Calculated properties

When unstrained ZnGeN2 (Pna21) is measured, the highest zone-centre phonon is 785.9 cm⁻¹ (single crystal, polarized micro-Raman). PET-OMAD-S+D3(BJ) (machine-learned potential) gives ZnGeN2 (zinc germanium dinitride) (P3m1, No. 156) (on the lattice of ZnSiN2) (remark: without LO-TO splitting) a top optical phonon of 870 cm-1.
Stillinger-Weber (force field) gives ordered ZnS0.5Se0.5 (P3m1, No. 156) (at 1 GPa) (remark: without LO-TO splitting) a top optical phonon of 464 cm-1.
PET-OMat-S (machine-learned potential) predicts that ordered Hg0.2Cd0.8S (R3m, No. 160) (remark: without LO-TO splitting) has a top optical phonon of 280 cm-1.
PET-OMAD-S+D3(BJ) (machine-learned potential) predicts that pyrite-type ruthenium disulphide (at 3 GPa) (remark: without LO-TO splitting) has a top optical phonon of 448 cm-1.
GGA-PBE predicts that a 2D slab of TaPBr (remark: without LO-TO splitting) has a top optical phonon of 361 cm-1.
MACE-MPA-0 (machine-learned potential) gives In5ScN6 (Pmm2) (remark: without LO-TO splitting) a top optical phonon of 581 cm-1.
MACE-MPA-0 (machine-learned potential) gives PdCd2Zn (Pmm2, No. 25) (remark: without LO-TO splitting) a top optical phonon of 157 cm-1.
GGA-PBE predicts that NaLiClBr (R3m, No. 160) (-1.5% uniaxial strain along [0001]) (remark: without LO-TO splitting) has a top optical phonon of 289 cm-1.
GGA-PBE gives ordered Al0.75Ga0.25N (Pm, No. 6) (remark: without LO-TO splitting) a top optical phonon of 716 cm-1.
PW91 gives IrSn2 (Fm-3m, No. 225) (at 3 GPa) (remark: without LO-TO splitting) a top optical phonon of 150 cm-1.
PET-OMat-S (machine-learned potential) gives ScNbCo2Bi2 (R3m, No. 160) (remark: without LO-TO splitting) a top optical phonon of 256 cm-1.
As measured, HfO2 (P21/c) has a highest zone-centre phonon of 773 cm⁻¹ (Raman scattering). GGA-PBEsol gives rutile hafnium dioxide (remark: without LO-TO splitting) a top optical phonon of 799 cm-1.
r²SCAN predicts that half-Heusler HfPtGe (F-43m, No. 216) (remark: without LO-TO splitting) has a top optical phonon of 182 cm-1.
SevenNet-0 (machine-learned potential) predicts that GeZr2O6 (C222, No. 21) (remark: without LO-TO splitting) has a top optical phonon of 943 cm-1.
Experimentally, NbAs (I41md) has a highest zone-centre phonon of 268.2 cm⁻¹ (non-centrosymmetric body-centred tetragonal (NbAs type), single crystal, 300 K, polarized micro-Raman). PET-OMAD-S (machine-learned potential) predicts that NbAs (I41md) (remark: without LO-TO splitting) has a top optical phonon of 271 cm-1.
MACE-MPA-0+D3(BJ) (machine-learned potential) gives In2Ga2AlSb5 (R3m, No. 160) (remark: without LO-TO splitting) a top optical phonon of 292 cm-1.
As measured, unstrained InAs (F-43m) has a highest zone-centre phonon of 215 cm⁻¹ (polycrystal, far-infrared reflectivity). GGA-PBEsol gives InAs (indium(III) arsenide) (-1.2% biaxial strain in the (111) plane) (remark: without LO-TO splitting) a top optical phonon of 213 cm-1.
In experiments on WSSe (P3m1), the highest zone-centre phonon is 422 cm⁻¹ (film, 1 layer, 10 K, Raman). PBE+D3(BJ) predicts that WSSe (Pm, No. 6) (-2.4% biaxial strain in the (001) plane) (remark: without LO-TO splitting) has a top optical phonon of 429 cm-1.
GGA-PBEsol gives ordered Ba0.5Sr0.5F2 (P4/nmm, No. 129) (+1% biaxial strain in the (001) plane, other dimensions held) (remark: without LO-TO splitting) a top optical phonon of 344 cm-1.
GGA-PBEsol predicts that GaAl2N3 (P3m1, No. 156) (+4.5% shear strain between [11-20] and [1-100]) (remark: without LO-TO splitting) has a top optical phonon of 774 cm-1.
GGA-PBEsol gives CaLa2Se4 (I-42d, No. 122) (remark: without LO-TO splitting) a top optical phonon of 184 cm-1.
SevenNet-0 (machine-learned potential) gives Nb4CAs3 (Pmmm, No. 47) (remark: without LO-TO splitting) a top optical phonon of 521 cm-1.
Experimentally, unstrained IrO2 (rutile, P42/mnm) has a highest zone-centre phonon of 752 cm⁻¹ (A1g, highest of Raman-active modes only, Raman scattering). GGA-PBE gives rutile-type iridium dioxide (+0.5% biaxial strain in the (110) plane) (remark: without LO-TO splitting) a top optical phonon of 711 cm-1.
PET-OMat-S (machine-learned potential) predicts that ordered MgSe0.5Te0.5 (R3m, No. 160) (remark: without LO-TO splitting) has a top optical phonon of 287 cm-1.
GGA-PBEsol gives CoCuAl (I4mm) (remark: without LO-TO splitting) a top optical phonon of 328 cm-1.
PET-OMat-S (machine-learned potential) predicts that PtAl3 (P4/mmm, No. 123) (remark: without LO-TO splitting) has a top optical phonon of 290 cm-1.
GGA-PBEsol gives Cs2SrV4O12 (P4/mmm, No. 123) (at 6 GPa) (remark: without LO-TO splitting) a top optical phonon of 1039 cm-1.
MACE-MPA-0 (machine-learned potential) gives ordered Ta0.5Nb0.5N (Amm2, No. 38) (remark: without LO-TO splitting) a top optical phonon of 631 cm-1.
SevenNet-0 (machine-learned potential) gives a 2D slab of MgCaCl4 (remark: without LO-TO splitting) a top optical phonon of 278 cm-1.
GGA-PBE predicts that HfTiZr2S8 (I-42m, No. 121) (remark: without LO-TO splitting) has a top optical phonon of 387 cm-1.
MACE-MPA-0+D3(BJ) (machine-learned potential) predicts that In3GaP4 (P-4m2) (-0.8% biaxial strain in the (001) plane) (remark: without LO-TO splitting) has a top optical phonon of 352 cm-1.
Experimentally, unstrained LiNO3 (R-3c) has a highest zone-centre phonon of 1385 cm⁻¹ (single crystal, polarized Raman spectroscopy). GGA-PBEsol predicts that LiNO3 (lithium nitrate) (R-3c, No. 167) (+2.25% uniaxial strain along [11-20]) (remark: without LO-TO splitting) has a top optical phonon of 1409 cm-1.